Hf2GaAl (P4/mmm) by r2SCAN, from the Fermi surface → ⟨ħω_p⟩ 5.77 eV
cubic lanthanum zirconate (111) surface (No. 227) by r2SCAN → specific surface energy 1.11 J/m^2
triclinic Ca15Mg(SeO3)16 (No. 1) by r2SCANh → calculated E_gap 5.53 eV
cubic ordered In0.75Ga1.25O3 (No. 230) by r2SCAN → donor level depth E_C − E_D (hydrogenic model) 18.4 meV, orbit radius of a donor electron in the hydrogenic model 27.6 Å, static dielectric constant for point-charge screening 14.2
tetragonal barium tin arsenide BaSnAs2 (110) surface (No. 140) by r2SCAN → specific surface energy 0.46 J/m^2
trigonal NaY2OF5 (No. 156) by HSE06 → calculated smallest direct band-gap energy E_g,dir 7.71 eV
tetragonal strontium copper oxide SrCu2O4 (No. 88) by r2SCAN → total magnetic moment per atom 0.00 μB/atom
tetragonal indium(III) selenide (No. 141) by r2SCAN+rVV10 → shear modulus μ 16 GPa, Young's modulus E 44 GPa
orthorhombic AgZn6AlTe2S6 (No. 31) by r2SCAN → total magnetic moment per atom 0.00 μB/atom
monoclinic titanium trisulfide (No. 11) by DD-RSH-CAM → calculated E_gap 1.18 eV; vs observed: optical gap = 1.0 eV (rounded literature value)
trigonal yttrium oxysulfide by HSE06 → calculated E_gap 4.15 eV; vs observed: band gap = 4.8 eV
triclinic LiCuSi2B12 (No. 2) by HSE06 → calculated E_gap 2.23 eV
monoclinic La2Ir2Al intermetallic (No. 15) by r2SCAN → E_form -0.88 eV atom⁻¹
hexagonal cobalt hafnium silicide Co2HfSi (No. 194) by r2SCAN → density ρ 10.51 g cm⁻³, decomposition energy (negative if stable) 44 meV per atom, cohesion energy 5.72 eV atom⁻¹, density of states at the Fermi energy 0.48 per eV per atom
orthorhombic potassium thallium oxide K5Tl3O (100) surface (No. 71) by r2SCAN (remark: on (100), N next to K, H to K and O) → r2SCAN E_act for NH3_ads dissociation 0.16 eV, r2SCAN transition-state energy for NH3 dissociation -0.32 eV
cubic titanium oxide Ti6O7 (No. 225) by r2SCAN → density ρ 4.89 g cm⁻³, cohesion energy 6.59 eV atom⁻¹, density of states at the Fermi energy 0.345 per eV per atom
NiPd6Bi4Te4 (P3m1) by r2SCAN → volume 22.6 Å3/atom
Ni4Cu7Zn (P63), (0001) surface by r2SCAN (remark: on the NiCuZn side of (0001), next to Cu and Ni) → r²SCAN co-adsorption energy of adjacent H2 fragments -0.77 eV
triclinic magnesium scandium niobium oxide MgSc5Nb6O24 (No. 2) by r2SCAN → density ρ 4.74 g cm⁻³, decomposition energy (negative if stable) 30 meV per atom, cohesion energy 6.80 eV atom⁻¹
U8Al23 (P4/mmm), no spin by r2SCAN → volume 19.3 Å3/atom
tetragonal calcium magnesium ruthenium oxide Ca3Mg2RuO3 (No. 123) by r2SCAN+rVV10 → calculated E_gap 0.00 eV
orthorhombic sodium zirconate (No. 70) by r2SCAN → total magnetic moment per atom 0.00 μB/atom
hexagonal neodymium cobalt boride NdCo4B (No. 191) by r2SCAN → shear modulus μ 72 GPa, Young's modulus E 187 GPa
trigonal TmCu3I3Br3 (No. 162) by HSE06 (remark: 4f levels left out) → calculated E_gap 2.83 eV